First-principles data

We ran DFT-LDA on In2GaAs3 (I-4m2) (remark: doubtful) and found that its Voigt–Reuss–Hill shear modulus is 30.86 GPa, its E_Hill is 79.71 GPa, its elastic tensor component C11 is 108.6 GPa, its elastic tensor component C12 is 32.28 GPa, its elastic tensor component C13 is 49.49 GPa and its elastic tensor component C33 is 93.32 GPa.

When Ni2Pd2GeSi3 (Pm) is calculated with PET-OMat-S (machine-learned potential), the Voigt–Reuss–Hill shear modulus is 51.92 GPa and the E_Hill is 138.9 GPa.

When As2FeAlO6 (R3m) is calculated with PET-OMat-S (machine-learned potential), the Voigt–Reuss–Hill shear modulus is 30.75 GPa and the E_Hill is 82.86 GPa.

We ran EAM (force field) on Co2PtCu4 (R3m) and found that its Voigt–Reuss–Hill shear modulus is 47.25 GPa, its E_Hill is 128.0 GPa, its elastic tensor component C11 is 229.0 GPa, its elastic tensor component C12 is 116.2 GPa, its elastic tensor component C13 is 94.29 GPa and its elastic tensor component C33 is 256.4 GPa.

When Ta2Zr3C5 (P-6m2) is calculated with SevenNet-l3i5 (machine-learned potential), the Voigt–Reuss–Hill shear modulus is 46.55 GPa, the E_Hill is 131.3 GPa, the elastic tensor component C11 is 375.1 GPa, the elastic tensor component C12 is 177.3 GPa, the elastic tensor component C13 is 136.5 GPa and the elastic tensor component C33 is 555.3 GPa.

We ran PET-MAD-S 1.6+D3(BJ) (machine-learned potential) on BiSbSe2Te (R3m) and found that its Voigt–Reuss–Hill shear modulus is 18.49 GPa, its E_Hill is 47.17 GPa, its elastic tensor component C11 is 70.28 GPa, its elastic tensor component C12 is 23.58 GPa, its elastic tensor component C13 is 23.31 GPa and its elastic tensor component C33 is 43.03 GPa.

When Ni2GeSi (Pmn21) is calculated with SevenNet-l3i5 (machine-learned potential), the Voigt–Reuss–Hill shear modulus is 45.73 GPa and the E_Hill is 125.1 GPa.

When RuNiAl2 (P4/mmm) is calculated with MACE-MPA-0 (machine-learned potential), the Voigt–Reuss–Hill shear modulus is 109.0 GPa, the E_Hill is 274.8 GPa, the elastic tensor component C11 is 328.4 GPa, the elastic tensor component C12 is 88.47 GPa, the elastic tensor component C13 is 143.2 GPa and the elastic tensor component C33 is 319.1 GPa.

When In3GaP4 (P-43m) is calculated with PBE+D3(BJ), the Voigt–Reuss–Hill shear modulus is 35.31 GPa, the E_Hill is 90.76 GPa, the elastic tensor component C11 is 101.2 GPa, the elastic tensor component C12 is 55.06 GPa and the elastic tensor component C44 is 46.94 GPa.

When CdZnSe2 (P3m1) is calculated with PET-OMAD-S (machine-learned potential), the Voigt–Reuss–Hill shear modulus is 19.70 GPa, the E_Hill is 52.83 GPa, the elastic tensor component C11 is 80.06 GPa, the elastic tensor component C12 is 43.54 GPa, the elastic tensor component C13 is 37.78 GPa and the elastic tensor component C33 is 100.9 GPa.

When CsSb2 (Fd-3m) is calculated with PET-OMAD-S (machine-learned potential), the Voigt–Reuss–Hill shear modulus is 20.12 GPa, the E_Hill is 51.00 GPa, the elastic tensor component C11 is 64.83 GPa, the elastic tensor component C12 is 22.38 GPa, the elastic tensor component C44 is 19.42 GPa and the Poisson's ratio ν_H in the Hill approximation is 0.267.

When HfTi5N6 (P-6m2) is calculated with PET-MAD-S 1.6 (machine-learned potential), the Voigt–Reuss–Hill shear modulus is 188.0 GPa, the E_Hill is 452.7 GPa, the elastic tensor component C11 is 536.8 GPa, the elastic tensor component C12 is 124.1 GPa, the elastic tensor component C13 is 90.45 GPa and the elastic tensor component C33 is 609.4 GPa.

We ran PET-MAD-S 1.6 (machine-learned potential) on Ba2HfO4 (I4/mmm) and found that its Voigt–Reuss–Hill shear modulus is 65.04 GPa, its E_Hill is 164.4 GPa, its elastic tensor component C11 is 238.6 GPa, its elastic tensor component C12 is 54.42 GPa, its elastic tensor component C13 is 65.44 GPa and its elastic tensor component C33 is 198.3 GPa.

We ran PBE+D3(BJ) on cubic perovskite AgMgF3 (Pm-3m) (on the lattice of NaMgF3) and found that its Voigt–Reuss–Hill shear modulus is 42.93 GPa, its E_Hill is 111.9 GPa, its elastic tensor component C11 is 170.5 GPa, its elastic tensor component C12 is 57.03 GPa and its elastic tensor component C44 is 35.58 GPa.

When MgZn2SeTe2 (Cm) is calculated with DFT (PBEsol), the Voigt–Reuss–Hill shear modulus is 18.75 GPa, the E_Hill is 49.69 GPa, the Poisson's ratio ν_H in the Hill approximation is 0.325, the polycrystalline longitudinal sound velocity is 3.836 km/s and the transverse sound velocity v_t of the polycrystalline aggregate is 1.952 km/s.

We ran PET-OMAD-S (machine-learned potential) on YInAlN3 (P-3m1) (P-3m1 order with 33% unlike pairs) and found that its Voigt–Reuss–Hill shear modulus is 89.70 GPa, its E_Hill is 231.4 GPa, its frequency of the highest optical mode at Γ in the computed cell is 637.0 cm^-1, its configurational energy (P3m1 ordering taken as zero) is -0.455 meV atom⁻¹, its Poisson's ratio ν_H in the Hill approximation is 0.290 and its polycrystalline longitudinal sound velocity is 6.852 km/s.

We ran MACE-MPA-0 (machine-learned potential) on Pb4AlGa3Si4H4 (P3m1) (remark: doubtful: it relaxed to a cell whose proportions differ from the given one's by over 8%) and found that its Voigt–Reuss–Hill shear modulus is 16.89 GPa, its E_Hill is 44.85 GPa, its elastic tensor component C11 is 87.65 GPa, its elastic tensor component C12 is 37.68 GPa, its elastic tensor component C13 is 34.50 GPa and its elastic tensor component C33 is 40.06 GPa.

We ran PBE+D3(BJ) on AlB5As6 (P-6m2) (remark: doubtful) and found that its Voigt–Reuss–Hill shear modulus is 36.04 GPa, its E_Hill is 89.43 GPa, its elastic tensor component C11 is 286.2 GPa, its elastic tensor component C12 is 108.5 GPa, its elastic tensor component C13 is -0.86 GPa and its elastic tensor component C33 is 28.26 GPa.

When Fe2PtPd (P4/mmm) is calculated with EAM (force field), the Voigt–Reuss–Hill shear modulus is 55.44 GPa, the E_Hill is 151.8 GPa, the elastic tensor component C11 is 256.1 GPa, the elastic tensor component C12 is 171.9 GPa, the elastic tensor component C13 is 178.4 GPa and the elastic tensor component C33 is 199.3 GPa.

When Ti2V2CN (I-4m2) is calculated with PET-OMat-S (machine-learned potential), the Voigt–Reuss–Hill shear modulus is 69.32 GPa, the E_Hill is 180.9 GPa, the elastic tensor component C11 is 363.6 GPa, the elastic tensor component C12 is 123.6 GPa, the elastic tensor component C13 is 76.49 GPa and the elastic tensor component C33 is 193.4 GPa.

We ran PET-MAD-S 1.6 (machine-learned potential) on InAlN2 (P3m1) and found that its Voigt–Reuss–Hill shear modulus is 83.58 GPa, its E_Hill is 215.6 GPa, its elastic tensor component C11 is 284.6 GPa, its elastic tensor component C12 is 116.2 GPa, its elastic tensor component C13 is 96.58 GPa and its elastic tensor component C33 is 354.7 GPa.

We ran DFT (PBEsol) on zincblende MgS and found that its Voigt–Reuss–Hill shear modulus is 18.33 GPa, its E_Hill is 49.79 GPa, its ΔE relative to the B1 phase is 78.70 meV atom⁻¹, its Poisson's ratio ν_H in the Hill approximation is 0.358 and its polycrystalline longitudinal sound velocity is 6.319 km/s.

We ran PBE+D3(BJ) on LiBiO2 (R-3m) (remark: doubtful: the cell is unstable against strain in DFT) and found that its Voigt–Reuss–Hill shear modulus is 17.87 GPa, its E_Hill is 49.60 GPa, its elastic tensor component C11 is 146.5 GPa, its elastic tensor component C12 is 73.28 GPa, its elastic tensor component C13 is 39.48 GPa and its elastic tensor component C33 is 94.00 GPa.

We ran PET-OMat-S (machine-learned potential) on Li3FeN2 (Ibam) and found that its Voigt–Reuss–Hill shear modulus is 67.15 GPa and its E_Hill is 163.1 GPa.

When CoPt2Fe (I-4m2) is calculated with EAM (force field), the Voigt–Reuss–Hill shear modulus is 57.95 GPa, the E_Hill is 160.4 GPa, the elastic tensor component C11 is 284.6 GPa, the elastic tensor component C12 is 210.7 GPa, the elastic tensor component C13 is 210.7 GPa and the elastic tensor component C33 is 247.3 GPa.

When Ru2CoNiAl4 (R-3m) is calculated with PET-OMat-S (machine-learned potential), the Voigt–Reuss–Hill shear modulus is 107.7 GPa, the E_Hill is 270.5 GPa, the elastic tensor component C11 is 334.3 GPa, the elastic tensor component C12 is 114.3 GPa, the elastic tensor component C13 is 105.0 GPa and the elastic tensor component C33 is 345.8 GPa.

We ran SevenNet-0 (machine-learned potential) on AuCuSn2 (Imm2) and found that its Voigt–Reuss–Hill shear modulus is 10.60 GPa, its E_Hill is 30.33 GPa, its Poisson's ratio ν_H in the Hill approximation is 0.431, its polycrystalline longitudinal sound velocity is 3.020 km/s, its transverse sound velocity v_t of the polycrystalline aggregate is 1.052 km/s and its Debye temperature from elastic wave velocities is 127.8 K.

When Ba2CuTeO6 (I4/m) (on the lattice of Sr2CuTeO6) is calculated with SevenNet-0 (machine-learned potential), the Voigt–Reuss–Hill shear modulus is 50.16 GPa, the E_Hill is 134.5 GPa, the elastic tensor component C11 is 293.1 GPa, the elastic tensor component C12 is 118.7 GPa, the elastic tensor component C13 is 125.2 GPa and the elastic tensor component C33 is 120.4 GPa.

Experimentally, unstrained SnS (Pnma) has a shear modulus of 23.11 GPa (polycrystal, 97% dense, ultrasonic speeds), a Young's modulus of 39.6 GPa (ultrasonic pulse echo) and a Poisson's ratio of 0.37 (ultrasonic pulse echo). We ran DFT (PBEsol) on rock-salt SnS (Fm-3m) (on the lattice of PbS) and found that its Voigt–Reuss–Hill shear modulus is 29.58 GPa, its E_Hill is 72.36 GPa, its elastic tensor component C11 is 107.4 GPa, its elastic tensor component C12 is 11.62 GPa, its elastic tensor component C44 is 21.21 GPa and its Poisson's ratio ν_H in the Hill approximation is 0.223.

When GaAlN2 (R-3m) is calculated with DFT (PBEsol), the Voigt–Reuss–Hill shear modulus is 177.7 GPa, the E_Hill is 430.2 GPa, the elastic tensor component C11 is 544.3 GPa, the elastic tensor component C12 is 122.1 GPa and the elastic tensor component C13 is 77.41 GPa.

In the lab, AsSe (amorphous) shows a Young's modulus of 12.96 GPa. When AsSe (Fm-3m) is calculated with MACE-MPA-0 (machine-learned potential), the Voigt–Reuss–Hill shear modulus is 21.99 GPa, the E_Hill is 59.67 GPa, the elastic tensor component C11 is 166.2 GPa, the elastic tensor component C12 is 20.98 GPa, the elastic tensor component C44 is 6.90 GPa and the Poisson's ratio ν_H in the Hill approximation is 0.357.

We ran DFT-LDA on shcherbinaite (V2O5) (remark: doubtful: it relaxed to a cell whose proportions differ from the given one's by over 8%) and found that its Voigt–Reuss–Hill shear modulus is 49.53 GPa and its E_Hill is 129.5 GPa.